[r²SCAN] LaNiPtGa [No. 160]: density of states within about 0.2 eV of the Fermi level = 0.602 states/eV per atom
[r2SCAN+SOC] PdAu3 [Fmmm]: volume = 17 Å³/atom
[r²SCAN] rock-salt InAs [Fm-3m], +1% biaxial strain in the (001) plane (remark: without LO-TO splitting): highest zone-center phonon = 124 cm-1 [experiment: unstrained InAs (zinc blende, F-43m): highest zone-centre phonon 218.7 cm⁻¹ (300 K, micro-Raman backscattering)]
[MS-B86bl] CdZn3Se3Te [No. 8] (remark: doubtful: it includes the strain energy of another functional's geometry): formation energy = -0.5 eV/atom
[rVV10] gallium monochloride [No. 63], +1.6% uniaxial deformation along [001]: energy relative to the unstrained cell = 0.769 meV/atom, uniaxial stress, positive in tension = 0.562 GPa
[r²SCAN] Y3Ru2Au [No. 123]: density of states within about 0.4 eV of the Fermi level = 0.467 states/eV per atom
[r2SCAN+D3(BJ)] Zr2PbGeS6Se2 [No. 8], at 1.5 GPa: longest distance from Ge to its first shell of neighbours = 2.480 Å, change in volume = -5.039 %
[r²SCAN] CaIn2PbBr6 [R3], -1.5% uniaxial strain along [0001] (remark: without LO-TO splitting): highest zone-center phonon = 183 cm-1
[GGA-PBEsol] Sc4N3 [No. 139]: volume = 13 Å³/atom
[HSE] Ag7In [No. 225]: bulk modulus = 87 GPa
[MACE-MPA-0 (machine-learned potential)] Zr2MoCN [No. 5] (remark: without LO-TO splitting): highest zone-center phonon = 515 cm-1
[HSE] TaMoN2 [Pmm2]: bulk modulus = 378 GPa